Computed values

We ran r2SCAN+rVV10 on SnZrO$_3$ [No. 148] and found that its average volume per atom is 17 Å^3/atom.
When InGa$_3$Al$_4$N$_6$P$_2$ [No. 8] is calculated with r2SCAN, the average volume per atom is 13 Å^3/atom.
When Ti$_3$Co$_2$Al [No. 123] is calculated with EAM (force field), the average volume per atom is 15 Å^3/atom.
When Pt3Si [Pnma] is calculated with PBEsol, the average volume per atom is 15 Å^3/atom.
We ran PET-OMat-S (machine-learned potential) on Nb$_6$Mn$_5$Ru [No. 71] and found that its average volume per atom is 15 Å^3/atom.
When As$_2$Sb$_2$Se$_3$ [No. 12] is calculated with rVV10, the average volume per atom is 27 Å^3/atom.
We ran PBEsol on BaAg$_2$Al$_2$ [No. 129] and found that its average volume per atom is 23 Å^3/atom.
When galena (PbS) [No. 225] is calculated with SevenNet-l3i5 (machine-learned potential), the average volume per atom is 27 Å^3/atom. Measurements on PbS (Fm-3m) find a volume of 26.15 Å³/atom (diffraction).
When Mn2Ni3Cu3 [R32] is calculated with PET-OMat-S (machine-learned potential), the average volume per atom is 12 Å^3/atom.
When Mg2Pt3Al [Cmmm] is calculated with SevenNet-0 (machine-learned potential), the average volume per atom is 16 Å^3/atom.
We ran r2SCAN on BaYAuTe$_3$ [No. 63] and found that its average volume per atom is 32 Å^3/atom.
When Ba$_8$GaFe$_3$Se$_4$ [No. 8] is calculated with PBEsol, the average volume per atom is 35 Å^3/atom.